Simulation summary

compound  space group  case  theory  remark  calculated electronic band gap [eV]  measured
trigonal MgTlBiCl$_6$ (magnesium thallium bismuth chloride)  P312  ε$_{biax}$ = -2.4% in the (11$\bar{2}$0) plane  r²SCAN+rVV10+SOC  -  2.71  -
orthorhombic B$_5$N$_3$PAs  Imm2  under 6 GPa pressure  PBEsol  doubtful: the gap is so narrow that the bands may be crossed or inverted  0.11  -
Ga3AlBP5  R3m  -1.5% uniaxial strain along [11-20]  AM05  -  0.73  -
orthorhombic Sr$_2$Au$_3$Ga intermetallic  Pmm2  -  LDA  -  0.00  -
HfTi3Mo2Pt2  I4mm  -  rev-vdW-DF2  -  0.00  -
tetragonal Al$_3$PAs$_2$  I$\bar{4}$m2  ε$_{biax}$ = +0.8% in the (110) plane  r2SCAN  -  1.71  -
rhombohedral MgHg$_2$ZnSe$_4$ (magnesium mercury zinc selenide)  R3m  +2.4% [0001] uniaxial strain, lateral dimensions fixed  r²SCAN+SOC  -  0.28  -
vacancy-ordered double perovskite rubidium hexachlorostannate  -  uniaxial strain ε = +2% along [001]  GW (G₀W₀@HSE06)  -  5.62  unstrained Rb2SnCl6 (Fm-3m): optical gap 4.42 eV (powder, diffuse reflectance)